{"compound": "PtTe", "space_group": "P63mc", "system": "spin-orbit: if heavy", "method": "the Boltzmann equation for a metal (on r2SCAN's electron-phonon coupling, with PBEsol's spin-orbit correction)", "r2SCAN electron-phonon resistivity at 300 K, SOC-corrected where applicable [μΩ·cm]": 28.42, "smallest principal value of the phonon-limited resistivity tensor at 300 K [μΩ·cm]": 19.94, "ratio of the largest to the smallest principal resistivity": 9.50, "conduction-electron mean free path at 300 K calculated with r2SCAN plus any correction for spin-orbit interaction [nm]": 5.8, "τ_Drude (300 K, r2SCAN, SOC-corrected where applicable) [fs]": 10.0, "line resistivity at 8 nm linewidth and 300 K (square cross-section, r2SCAN with any spin-orbit coupling correction) [μΩ·cm]": 29.2}
{"compound": "spinel MgIn2O4", "space_group": "Fd-3m, No. 227", "method": "r2SCAN", "E_form [eV/atom]": -2.1}
{"compound": "CuMnCrO4", "space_group": "P4122, No. 91", "method": "r2SCAN+U", "E_form [eV/atom]": -1.8}
{"compound": "Nb2Ni", "space_group": "Fmmm, No. 69", "system": "(001) slab, treated as non-magnetic", "method": "r2SCAN", "surface energy [J/m^2]": 2.4}
{"compound": "CaZr3S6", "space_group": "C2/m, No. 12", "method": "r2SCAN+rVV10", "elastic shear modulus [GPa]": 37, "elastic modulus (E) [GPa]": 91}
{"compound": "Pd2Se2S", "space_group": "Pmmn, No. 59", "method": "r2SCAN+rVV10", "E_form [eV/atom]": -0.3}
{"compound": "Li3Mg2Cu3Ge3", "space_group": "Imm2, No. 44", "method": "r2SCAN+rVV10", "E_form [eV/atom]": -0.3}
{"compound": "ordered Sr0.5Ca0.5Ta1.5Nb0.5Si4O14", "space_group": "P1, No. 1", "method": "r2SCAN", "E_form [eV/atom]": -3.1}
{"compound": "BaWNF5", "space_group": "Pna21, No. 33", "method": "HSE06", "E_form [eV/atom]": -2.7}
{"compound": "HfTe4", "space_group": "P21/m, No. 11", "method": "HSE06 with spin-orbit coupling", "energy gap E_g from HSE06 with spin-orbit interaction [eV]": 0.32, "signed inversion gap at the HSE06 level (positive if normal, negative if inverted) [eV]": 0.40, "topologically nontrivial band gap calculated with HSE06 [eV]": 0.00}
{"compound": "MoSi2", "space_group": "Pnma, No. 62", "system": "(102) slab", "method": "r2SCAN", "surface energy [J/m^2]": 2.1}
{"compound": "AgYCu4O8", "space_group": "I-4", "system": "temperature: 300", "method": "Boltzmann equation in PET-MAD, on a structure that the potential relaxed and DFT didn't", "off-diagonal fraction κ_OD/κ_L at 300 K (phonon Boltzmann transport, MLFF) [%]": 8.38, "fractional four-phonon scattering rate Γ_4/Γ_tot of heat-carrying phonons at 300 K from the Boltzmann transport equation (BTE) using an ML interatomic potential [%]": 12.2, "κ-weighted median phonon MFP (MLIP, BTE, 300 K) [nm]": 37.5, "phonon thermal conductivity along a at 300 K from the BTE with MLIP force constants [W m⁻¹ K⁻¹]": 3.72, "bb component of the lattice thermal conductivity tensor at 300 K (BTE with MLIP force constants) [W m⁻¹ K⁻¹]": 3.72, "lattice thermal conductivity along [001] at 300 K obtained by solving the BTE with MLIP force constants [W m⁻¹ K⁻¹]": 4.94}
{"compound": "Ni3Be4Si2", "space_group": "R3m, No. 160", "system": "(0001) slab, treated as non-magnetic", "method": "PBEsol", "surface energy [J/m^2]": 1.7}
{"compound": "BaSiN2", "space_group": "Cmce, No. 64", "experiment": "optical gap 4.1 eV (roughly, at an unstated temperature)", "method": "DD-r2SCANH with spin-orbit coupling", "calculated band gap [eV]": 4.8}
{"compound": "calcium-ferrite-type CaGa2O4", "space_group": "Pnma", "method": "r2SCAN", "E_form [eV/atom]": -2.5}
{"compound": "Ti3GeO8", "space_group": "C222, No. 21", "method": "HSE06", "atomic volume [Å3/atom]": 11}